Compound & Space group & Case & Theory & Volume [Å³ per atom] & experimental value \\
\hline
zinc-blende BP & F-43m & +0.8% uniaxial strain along [001] & r2SCAN & 11.7 & unstrained BP (F-43m): volume = 11.68 Å³/atom (diffraction) \\
BaSn2Sb2 & P-3m1 & - & PBEsol & 34.0 & - \\
fluorite-type titanium(II) hydride & - & at a pressure of 3 GPa & r2SCAN & 7.0 & TiH2 (Fm-3m) at ambient pressure: volume = 7.25 Å³/atom (diffraction) \\
tetragonal lead(II) titanate & P4mm, #99 & at a pressure of 5 GPa & PBEsol & 11.9 & PbTiO3 (P4mm) at ambient pressure: volume = 12.66 Å³/atom (90 K, diffraction) \\
hafnium germanate (HfGeO$_4$) & I4$_1$md, #109 & - & PBEsol & 11.0 & HfGeO4 (I41/a): volume = 10.34 Å³/atom (diffraction) \\
NiAs-type SnCu & P63/mmc & -1.2% biaxial strain in the (0001) plane & PBE+D3(BJ)+SOC & 18.1 & unstrained SnCu (P63/mmc): volume = 19.33 Å³/atom (diffraction) \\
AgCuSn$_2$ & P-3m1, #164 & - & PBEsol & 20.3 & - \\
cadmium(II) telluride (CdTe) & - & -3% [111] uniaxial strain & PET-OMat-S+D3(BJ) (machine-learned potential) & 34.3 & unstrained CdTe (F-43m): volume = 34.01 Å³/atom (diffraction) \\
AlBP$_2$ & P-4m2, #115 & at a pressure of 20 GPa & PET-OMAD-S (machine-learned potential) & 13.6 & - \\
Ti & Fm-3m & - & r2SCAN & 17.4 & Ti (P63/mmc): volume = 17.64 Å³/atom (diffraction) \\
NaCl-type sodium bromide & - & - & PBEsol & 25.9 & volume = 26.65 Å³/atom (305 K, diffraction) \\
AuCu$_2$ & Fd-3m, #227 & - & PET-OMAD-S (machine-learned potential) & 13.1 & - \\
fluorite-type CoSi2 & Fm-3m & - & MACE-MPA-0 (machine-learned potential) & 13.0 & volume = 12.87 Å³/atom (diffraction) \\
Pd & Fm-3m & -1.2% uniaxial strain along [001] & PET-OMat-S (machine-learned potential) & 15.3 & unstrained Pd (Fm-3m): volume = 14.71 Å³/atom (diffraction) \\
hexagonal trilithium phosphide & - & - & PET-MAD-S 1.6 (machine-learned potential) & 14.7 & volume = 14.63 Å³/atom (167 K, diffraction) \\
3C-carborundum & F-43m, #216 & at a pressure of 10 GPa & PBEsol & 9.9 & SiC (F-43m) at ambient pressure: volume = 10.35 Å³/atom (diffraction) \\
potassium lanthanum sulfide (KLaS$_2$) & R-3m, #166 & at a pressure of 3 GPa & PET-OMat-S (machine-learned potential) & 27.4 & KLaS2 (R-3m) at ambient pressure: volume = 28.79 Å³/atom (300 K, diffraction) \\
CN$_2$Nb$_2$Ti & I4/mmm, #139 & - & PBEsol & 10.4 & - \\
TiWRuAl & F-43m & - & PBE & 15.3 & - \\
metallic silver (Ag) & - & at a pressure of 20 GPa & EAM (force field) & 14.9 & Ag (Fm-3m) at ambient pressure: volume = 17.05 Å³/atom (293 K, diffraction) \\
potassium hydride (KH) & Fm-3m, #225 & - & rSCAN & 22.0 & volume = 23.15 Å³/atom (diffraction) \\
LiMg & P4/mmm, #123 & 1:1 superlattice & MEAM (force field) & 19.8 & - \\
B33 titanium nickelide & Cmcm, #63 & - & PBEsol & 13.3 & TiNi (P21/m): volume = 13.73 Å³/atom (diffraction) \\
LaPt$_5$ & P6/mmm, #191 & - & PBEsol & 18.3 & volume = 18.42 Å³/atom (diffraction) \\
AlN$_3$ScY & P3m1, #156 & under biaxial strain of -1% in the (0001) plane & PBEsol & 11.1 & - \\
B1 scandium monosulphide & - & - & r2SCAN & 17.7 & volume = 17.23 Å³/atom (diffraction) \\
gallium monoarsenide (GaAs) & - & - & PET-MAD-S 1.6 (machine-learned potential) & 22.8 & volume = 22.59 Å³/atom (diffraction) \\
alpha-quartz SiO2 & P3121 & -2.4% biaxial strain in the (0001) plane & non-SCC DFTB (tight binding) & 11.7 & unstrained SiO2 (P3121): volume = 12.58 Å³/atom (diffraction) \\
Bi$_2$CaMg$_2$ & P-3m1, #164 & - & PBE & 31.0 & volume = 29.76 Å³/atom (diffraction) \\
Ga$_3$Ni$_2$ & P-3m1, #164 & - & PET-OMat-S (machine-learned potential) & 14.1 & volume = 13.89 Å³/atom (diffraction) \\
zincblende cadmium(II) selenide & F-43m, #216 & at a pressure of 1 GPa & LDA & 27.1 & CdSe (P63mc) at ambient pressure: volume = 28.05 Å³/atom (diffraction) \\
CuAu-ordered GaAlAs2 & P-4m2 & +2.4% biaxial strain in the (110) plane & GFN1-xTB (tight binding) & 23.3 & - \\